DFT results

r²SCAN gives hexagonal La2Cu2GeZn (space group P-6m2) a mean density of states in a window of roughly ±0.2 eV centred on EF of 0.849 states/eV per atom, a free-carrier plasma energy averaged over all directions of 3.087 eV, an in-plane Drude plasma frequency of 3.238 eV, a free-carrier plasma energy in the c direction of 2.762 eV, a ⟨ρλ⟩ (orientational average) of 18.98 10⁻¹⁶ Ω m² and a bulk resistivity × MFP, basal plane of 20.01 10⁻¹⁶ Ω m². HSE gives PrAuPb (space group P63mc) a mean density of states in a window of roughly ±0.2 eV centred on EF of 0.106 states/eV per atom, a spin polarization ratio near the Fermi energy of 67.28 % and a largest atomic spin magnetic moment of 2.020 Bohr magnetons. LDA predicts that trigonal PtSi4C4Sn (space group P3m1) has a mean density of states in a window of roughly ±0.2 eV centred on EF of 0.150 states/eV per atom. r2SCAN-L predicts that cubic NiPt3 (space group Pm-3m) (keeping the TaPt3 lattice) has a mean density of states in a window of roughly ±0.2 eV centred on EF of 1.682 states/eV per atom, a mean Fermi velocity ⟨vF⟩ of 2.628 10⁵ m/s and a largest atomic spin magnetic moment of 0.982 Bohr magnetons. r²SCAN predicts that Os2Se5 (space group C2/m) (remark: doubtful) has a mean density of states in a window of roughly ±0.2 eV centred on EF of 0.379 states/eV per atom. LDA predicts that trigonal TaWSiC3 (space group P3m1) has a mean density of states in a window of roughly ±0.2 eV centred on EF of 0.408 states/eV per atom. r2SCAN+rVV10 gives rhombohedral GeHgSe2 (space group R3m) a mean density of states in a window of roughly ±0.2 eV centred on EF of 0.181 states/eV per atom and a mean Fermi velocity ⟨vF⟩ of 2.564 10⁵ m/s. r²SCAN predicts that hexagonal SrMgAl4 (space group P6/mmm) has a mean density of states in a window of roughly ±0.2 eV centred on EF of 0.476 states/eV per atom, a free-carrier plasma energy averaged over all directions of 6.399 eV, an in-plane Drude plasma frequency of 7.181 eV, a free-carrier plasma energy in the c direction of 4.438 eV, a ⟨ρλ⟩ (orientational average) of 11.11 10⁻¹⁶ Ω m² and a bulk resistivity × MFP, basal plane of 9.165 10⁻¹⁶ Ω m². LDA predicts that ε-Ti2N (space group P42/mnm) has a mean density of states in a window of roughly ±0.2 eV centred on EF of 0.475 states/eV per atom. PBEsol+SOC gives monoclinic Mn4S3Te (space group Cm) (remark: not the ground state) a mean density of states in a window of roughly ±0.2 eV centred on EF of 0.497 states/eV per atom, a largest atomic spin magnetic moment of 4.373 Bohr magnetons and a maximum absolute site-resolved orbital moment m_orb of 0.015 Bohr magnetons. BLYP predicts that PdAuNiSn2 (space group P3m1) has a mean density of states in a window of roughly ±0.2 eV centred on EF of 0.408 states/eV per atom. LDA predicts that tetragonal Ru2Ga3 (space group I4/mmm) has a mean density of states in a window of roughly ±0.2 eV centred on EF of 0.445 states/eV per atom. LDA predicts that rock-salt GaTe (space group Fm-3m) (+4.5% shear strain between [001] and [110]) has a mean density of states in a window of roughly ±0.2 eV centred on EF of 0.420 states/eV per atom and a mean Fermi velocity ⟨vF⟩ of 10.87 10⁵ m/s. LDA gives Ti3Pt2Ga (space group P4/mmm) a mean density of states in a window of roughly ±0.2 eV centred on EF of 0.944 states/eV per atom. r2SCAN+rVV10 gives D022 VNi3 (+1.5% isotropic strain within the (001) plane) a mean density of states in a window of roughly ±0.2 eV centred on EF of 0.606 states/eV per atom, a mean Fermi velocity ⟨vF⟩ of 2.893 10⁵ m/s, an E_strained − E_unstrained of 4.788 meV atom⁻¹ and a ⟨σ∥⟩ (tension positive) of 4.652 GPa. HSE gives cubic FeAl (space group Pm-3m) a mean density of states in a window of roughly ±0.2 eV centred on EF of 0.300 states/eV per atom, a spin polarization ratio near the Fermi energy of -46.22 % and a largest atomic spin magnetic moment of 2.767 Bohr magnetons. Experimentally, FeAl (Pm-3m) has an ordered moment of 0 μB (for Fe). HSE gives hexagonal Hf2S (space group P63/mmc) (+2.4% (10-10) biaxial strain, out-of-plane dimension fixed) (remark: doubtful) a mean density of states in a window of roughly ±0.2 eV centred on EF of 0.389 states/eV per atom. r2SCAN+SOC predicts that CaInAlGe2 (space group P3m1) (on the lattice of SrInAlGe2) has a mean density of states in a window of roughly ±0.2 eV centred on EF of 0.067 states/eV per atom. rVV10 gives trigonal Sn2SSeTe2 (space group P3m1) a mean density of states in a window of roughly ±0.2 eV centred on EF of 0.460 states/eV per atom, a polycrystalline shear modulus in the Voigt-Reuss-Hill approximation of 8.65 GPa, an isotropic Young's modulus in the Voigt–Reuss–Hill (VRH) scheme of 23.46 GPa, an elastic stiffness constant C11 of 57.03 GPa, an elastic stiffness constant C12 of 24.44 GPa and an elastic stiffness constant C13 of 24.39 GPa. r²SCAN gives tetragonal WVPd4 (space group P4/mmm) a mean density of states in a window of roughly ±0.2 eV centred on EF of 0.863 states/eV per atom, a free-carrier plasma energy averaged over all directions of 5.958 eV, an in-plane Drude plasma frequency of 6.645 eV, a free-carrier plasma energy in the c direction of 4.264 eV, a ⟨ρλ⟩ (orientational average) of 7.446 10⁻¹⁶ Ω m² and a bulk resistivity × MFP, basal plane of 6.086 10⁻¹⁶ Ω m². r²SCAN gives hexagonal Sc4InSnC2 (space group P-6m2) a mean density of states in a window of roughly ±0.2 eV centred on EF of 0.308 states/eV per atom. rVV10 predicts that rhombohedral In3AlAs3Bi (space group R3m) has a mean density of states in a window of roughly ±0.2 eV centred on EF of 0.102 states/eV per atom. AM05 predicts that Ni2In-type MnCoGe has a mean density of states in a window of roughly ±0.2 eV centred on EF of 0.841 states/eV per atom, a spin polarization ratio near the Fermi energy of -31.25 % and a largest atomic spin magnetic moment of 2.892 Bohr magnetons. In the lab, it shows an ordered moment of 2.4 μB (hexagonal Ni2In-type, for Mn, NMR). rVV10 predicts that orthorhombic Ta2WSi6 (space group C222) has a mean density of states in a window of roughly ±0.2 eV centred on EF of 0.278 states/eV per atom. SCAN gives trigonal MgLaNi2Sb2 (space group P-3m1) (keeping the MgLaNi2As2 lattice) a mean density of states in a window of roughly ±0.2 eV centred on EF of 0.448 states/eV per atom. LDA gives rhombohedral LaCuAs2 (space group R-3m) a mean density of states in a window of roughly ±0.2 eV centred on EF of 0.507 states/eV per atom. GGA-PBEsol gives monoclinic MoGeO2 (space group C2/m) (-3% (010) biaxial strain, out-of-plane dimension fixed) a mean density of states in a window of roughly ±0.2 eV centred on EF of 0.321 states/eV per atom, a mean Fermi velocity ⟨vF⟩ of 6.457 10⁵ m/s, an E_strained − E_unstrained of 26.23 meV atom⁻¹ and a ⟨σ∥⟩ (tension positive) of -13.57 GPa. HISS predicts that tetragonal Au2AgZn (space group P4/mmm) (at p = 9 GPa) has a mean density of states in a window of roughly ±0.2 eV centred on EF of 0.222 states/eV per atom and a mean Fermi velocity ⟨vF⟩ of 12.97 10⁵ m/s. LDA predicts that monoclinic SnSi4Ge2C (space group Pm) (+2% isotropic strain within the (001) plane) has a mean density of states in a window of roughly ±0.2 eV centred on EF of 0.104 states/eV per atom, an E_strained − E_unstrained of 8.195 meV atom⁻¹ and a ⟨σ∥⟩ (tension positive) of 3.589 GPa. GGA-PBEsol gives Zr3AlC2N2 (space group P3m1) (on the lattice of Nb3AlC2N2) a mean density of states in a window of roughly ±0.2 eV centred on EF of 0.455 states/eV per atom. HISS predicts that orthorhombic Mg6SiSn (space group Amm2) (remark: doubtful: the k-mesh, or the interpolation on it, may be too coarse) has a mean density of states in a window of roughly ±0.2 eV centred on EF of 0.258 states/eV per atom. mBEEF predicts that ZrPd2Zn3 (space group P4mm) (on the lattice of TiPd2Zn3) has a mean density of states in a window of roughly ±0.2 eV centred on EF of 0.577 states/eV per atom.